Calculated properties

Compound & Space group & Case & Theory & Remark & Result & lab value \\
\hline
Y$_{2}$CaSe$_{4}$ & No. 227 & - & PBE & - & energy of formation -1.90 eV per atom & - \\
Mo$_{2}$N (dimolybdenum nitride) & No. 166 & (11$\bar{2}$0) face, slab thickness = 5.8 Å & PBEsol & - & work function 4.13 eV & Mo2N (phase not stated): work function 5.33 eV \\
YScAl$_{2}$O$_{6}$ & No. 44 & - & SevenNet-l3i5 (machine-learned potential) & - & volume 10.1 Å³ per atom & - \\
ordered GaAs$_{0.8}$Sb$_{0.2}$ & No. 44 & (010) face, slab thickness = 10.2 Å & r2SCAN & doubtful: it includes the strain energy of another functional's geometry & surface energy 0.69 J/m² & - \\
ilmenite TiFeO$_{3}$ & - & - & rSCAN & - & calculated band gap 0.00 eV & - \\
3R-molybdenum(IV) selenide & - & 2D form, 2L & LDA & - & calculated band gap 1.10 eV & MoSe2 (3-layer polytype, R3m): optical gap 1.4 eV (nanostructure, 2 layers, 4 K, photoluminescence) \\
CdIn & No. 129 & (110) face, slab thickness = 4.5 Å & PW91 & - & surface energy 0.52 J/m² & - \\
Co$_{3}$Ni$_{2}$Cu$_{3}$Al$_{8}$ & No. 25 & - & MACE-MPA-0 (machine-learned potential) & - & bulk modulus 161 GPa & - \\
MoReSe$_{4}$ & No. 8 & 2D form, 2L & LDA & - & work function 4.48 eV & - \\
NbWCN & Pmm2 & - & PBEsol & - & density of states within about 0.4 eV of the Fermi level 0.121 states/eV per atom & - \\
CoNiSi & No. 31 & (100) face, slab thickness = 3.7 Å & PBE & - & mean distance to the nearest neighbour 2.340 Å; distance between the film's outermost nuclei 2.356 Å; shortest distance between two atoms 2.272 Å & - \\
rock-salt TiN & Fm-3m & (110) surface, 5.9 Å film & PBE & - & density of states at the Fermi level 0.465 states/eV per atom & - \\
ZrTi5N6 & C2/m & (100) surface, 19.2 Å film & r2SCAN+rVV10 & - & surface energy 2.07 J/m² & - \\
rhombohedral elemental antimony & No. 166 & substitutional Pb, doped with 3.12% lead and biaxially strained by -1% in the (0001) plane & PBE & - & density of states within about 0.4 eV of the Fermi level 0.253 states/eV per atom & - \\
SnPb$_{2}$Mg$_{3}$Se$_{6}$ & No. 12 & (010) face, slab thickness = 6.2 Å & MACE-MPA-0 (machine-learned potential) & - & surface energy 0.40 J/m² & - \\
AgAlTe$_{2}$ (silver aluminium telluride) & No. 156 & - & PET-MAD-S 1.6 (machine-learned potential) & - & energy of formation -0.33 eV per atom & - \\
Sb$_{2}$SeTe$_{2}$ & - & P incorporated on the Se sublattice in a sheet, x_P = 25% & PBE & - & calculated widest gap near the Fermi level 0.851 eV; calculated gap between filled and empty levels 0.000 eV & - \\
MgSe (magnesium selenide) & - & (11$\bar{2}$0)-oriented film, t ≈ 8 Å, outermost Se atoms replaced with Te & r2SCAN+rVV10 & - & ionization potential 6.35 eV & - \\
InAlSbBi & No. 160 & neutral Sb-site vacancy, relative to the pure elements, supercell of 28 atoms & r2SCAN & doubtful: it includes the strain energy of another functional's geometry & defect formation energy 2.85 eV & - \\
RuAl (ruthenium monoaluminide) & - & (110)-oriented film, t ≈ 11 Å, outermost Al atoms replaced with Ge & r2SCAN+SOC & - & density of states within about 0.2 eV of the Fermi level 0.768 states/eV per atom & - \\
hcp elemental silver & - & (0001) face, slab thickness = 9.4 Å & LDA & - & density of states within about 0.2 eV of the Fermi level 0.300 states/eV per atom & - \\
CdZn$_{2}$O$_{3}$ & No. 156 & - & PBE & - & volume 13.8 Å³ per atom & - \\
CuSnO$_{2}$ & No. 99 & 2D form, 2L & LDA+U & doubtful & density of states within about 0.2 eV of the Fermi level 0.391 states/eV per atom & - \\
HfSe2 & P-3m1 & under -3% of biaxial strain in the (0001) plane & LAK & - & calculated widest gap near the Fermi level 0.310 eV; calculated gap between filled and empty levels 0.310 eV & HfSe2 (P-3m1): band gap 1.13 eV (n-type) \\